DFT results

PET-OMat-S (machine-learned potential) gives V2Mo in Fmmm a lowest optical phonon at the zone centre (negative if imaginary) of 153.6 cm⁻¹.
DFT-r2SCAN predicts that Pd3PtNi4Ge2Si2 in I4mm has an energy of formation of -0.54 eV per atom.
HSE06+D3(BJ) gives LaSeCl in Pmmn a volume of 28.3 Å³ per atom.
DFT-HSE06 gives RbLi2SbBr6 in R-3 (+1.6% (0001) biaxial strain, out-of-plane dimension fixed) a theoretical smallest direct gap of 3.705 eV, an energy relative to the unstrained cell of 1.901 meV/atom and a mean in-plane stress, positive in tension of 0.523 GPa.
DFT-HSE06 gives SrHfSb in I4/mmm (remark: without LO-TO splitting) a top optical phonon of 160 cm⁻¹.
DD-RSH-CAM gives BiO2 in C2/c a theoretical smallest direct gap of 2.934 eV. Experimentally, it has an optical gap of 2.0 eV (at an unstated temperature).
r2SCAN+D3(BJ) gives I8BrCl3 in P1 (-1.5% biaxial strain in the (100) plane) a longest distance from I to its first shell of neighbours of 3.630 Å and a strain normal to the (100) plane of 1.199 %.
DFT-PBEsol gives Cd2Hg2ZnSe5 in R3m (+2.4% (10-10) biaxial strain, out-of-plane dimension fixed) a lowest optical phonon at the zone centre (negative if imaginary) of 22.03 cm⁻¹.
DFT-r2SCAN predicts that CdInGaSe2Te2 in C2 (ε_[001] = -1.2%, uniaxial) has a lattice constant a of 8.539 Å, a lattice constant b of 11.54 Å, a lattice constant c of 6.084 Å, a density of 5.372 g/cm³, a mean distance to the nearest neighbour of 2.550 Å and a shortest distance from In to its first shell of neighbours of 2.622 Å.
SCAN+rVV10 predicts that Ba2H2AtCl in P4mm (remark: doubtful: the cell and its end members may not have kept one structure) has an energy of mixing from BaHAt and BaHCl in the P4/nmm structure of 32.95 meV/atom.
DFT-HSE06 gives MoVTe4 in P-6m2 (uniaxial ε_[1-100] = -4.5%, ε⊥ = 0) a net moment of 0.17 μB per atom.
DFT-HSE06 gives IrPS in P2_13 a theoretical smallest direct gap of 3.237 eV.